Formula; Space group; Theory; Average volume per atom [Å³/atom]; expt.
CsBiF6; No. 148; DFT (r2SCAN); 18.7; volume = 18.78 Å³/atom (diffraction)
Pb2O(SO4); No. 12; r2SCAN+rVV10; 15.3; volume = 15.39 Å³/atom (diffraction)